[DFT-r2SCAN] NiPtZn₆ (P4/nmm), 2/2 superlattice: density of states within about 0.4 eV of the Fermi level = 0.250 states/eV per atom
[GLLB-SC] ordered BiSeI₀.₅Cl₀.₅ (P3m1), 1/1 superlattice: hole mass (harmonic mean over directions) = 1.770 m_e
[SG4] lautite (CuAsS): volume = 18.8 Å³ per atom [observed: volume = 19.35 Å³/atom (298 K, diffraction)]
[DFT (LDA)] CuAgAs₂S₂ (Pmc2₁), 1/1 superlattice: density of states within about 0.4 eV of the Fermi level = 0.106 states/eV per atom